Calculated properties

DFT-r2SCAN gives ZrS (P4/nmm) (+1% biaxial strain in the (001) plane) a calculated band gap of 0.00 eV. Experimentally, unstrained ZrS (NaCl type, Fm-3m) has a band gap of 0 eV (a metal, no gap).

PET-MAD-S 1.6 (machine-learned potential) predicts that ordered Si0.5Ge0.5 (Pmm2) has a volume of 21.4 Å³/atom.

DFT (LDA) gives Cs3Ag2Br (cesium silver bromide) (P4/mmm) an energy of formation of -0.55 eV/atom.

DFT-PBEsol predicts that intermetallic TiCu2 (Cmcm) has a volume of 12.8 Å³/atom.

DFT-HSE06 gives intermetallic NiAu2Zn3 (P4/mmm) a density of states within about 0.2 eV of the Fermi level of 0.243 states/eV per atom.

MACE-MPA-0 (machine-learned potential) predicts that Li2CdSnBr6 (lithium cadmium tin bromide) (R3) has a volume of 28.6 Å³/atom.

DFT-PBEsol gives Br6PoRb2 (I4/m) a calculated smallest direct gap of 2.797 eV.

DFT (LDA) gives intermetallic RuIr3Ga4 (Im-3m) a density of states within about 0.4 eV of the Fermi level of 0.200 states/eV per atom, a shear modulus (Hill average) of 101.2 GPa, a Young's modulus (Hill average) of 269.3 GPa, a highest zone-centre vibration of the computed cell of 255.6 cm⁻¹, an energy of mixing from IrGa and RuGa in the Pm-3m structure of -57.32 meV/atom and a Poisson's ratio (Hill average) of 0.330.

DFT-PBEsol predicts that Rb2CaMgSb2 (P-4m2) has a shear modulus (Hill average) of 11.97 GPa, a Young's modulus (Hill average) of 30.20 GPa, an elastic constant C11 of 43.85 GPa, an elastic constant C12 of 9.26 GPa and an elastic constant C13 of 13.15 GPa.

DFT-r2SCAN predicts that BaLaZn2In2 (P-3m1) has a density of states within about 0.4 eV of the Fermi level of 0.420 states/eV per atom and a highest zone-centre vibration of the computed cell of 160.9 cm⁻¹.

r2SCAN+rVV10 predicts that Se3TeWZr (P3m1) (at 4 GPa) has a lattice constant a of 3.427 Å, a lattice constant c of 12.99 Å, a density of 8.037 g/cm³, a mean distance to the nearest neighbour of 2.628 Å and a mean distance from the W site to its 6 nearest neighbours of 2.552 Å.

DFT-HSE06 predicts that intermetallic SrCuGa (P63/mmc) has a volume of 24.7 Å³/atom.

DFT-PBEsol gives epsilon-Cu3Sn (Pmmn) (-0.8% biaxial strain in the (001) plane) a lowest optical phonon at the zone centre (negative if imaginary) of 88.03 cm⁻¹.

revPBE0 gives gamma-TeO2 (P212121) (-1.2% uniaxial strain along [100]) a calculated smallest direct gap of 5.234 eV. As measured, unstrained TeO2 (alpha-TeO2 (paratellurite), P41212) has a smallest direct gap of 3.79 eV (powder, diffuse reflectance spectroscopy).

r2SCAN+D3(BJ) gives Nb3SSe7W (P3m1) a density of 6.757 g/cm³, a mean distance to the nearest neighbour of 2.558 Å, a lattice constant a of 3.401 Å, a lattice constant c of 25.70 Å and a mean distance from the Nb site to its 6 nearest neighbours of 2.569 Å.

evGW0@r2SCAN predicts that ordered CdSe0.125Te0.875 (P-42m) has a calculated smallest direct gap of 1.661 eV.

DD-r2SCANH predicts that C4Si3Ti (Pmm2) has a calculated band gap of 2.25 eV.

DFT-r2SCAN gives Sc4Se4TeS (C2/m) a density of 4.333 g/cm³, a mean distance to the nearest neighbour of 2.675 Å, a lattice constant a of 6.630 Å, a lattice constant b of 12.04 Å, a lattice constant c of 6.635 Å and a β of the conventional cell of 108.4 °.

DFT-PBEsol gives ordered Ag2Te0.75Se0.25 (P1) an energy of formation of -0.02 eV/atom.

SevenNet-l3i5+D3(BJ) (machine-learned potential) predicts that F6InSb (C2/m) (+1.5% shear strain between [100] and [010]) has a shear stress of -0.069 GPa.

rVV10 gives ordered GeTe0.5SSe0.5 (Cm) a hole mass (harmonic mean over directions) of 1.377 m_e, a highest zone-centre vibration of the computed cell of 373.9 cm⁻¹ and an energy of mixing from Ge2S3Se and Ge2Te3Se in the Cm structure of 19.87 meV/atom.

PET-OMAD-S (machine-learned potential) predicts that Y2AlSi2 (yttrium aluminum silicide) (Immm) has a volume of 19.8 Å³/atom. In experiments on it, the volume is 20.17 Å³/atom (diffraction).

GFN1-xTB (tight binding) gives As5BGa4 (I-4m2) a volume of 21.6 Å³/atom.

DFT-r2SCAN predicts that intermetallic Ti5W3 (P4/mmm) has a density of states within about 0.2 eV of the Fermi level of 1.492 states/eV per atom.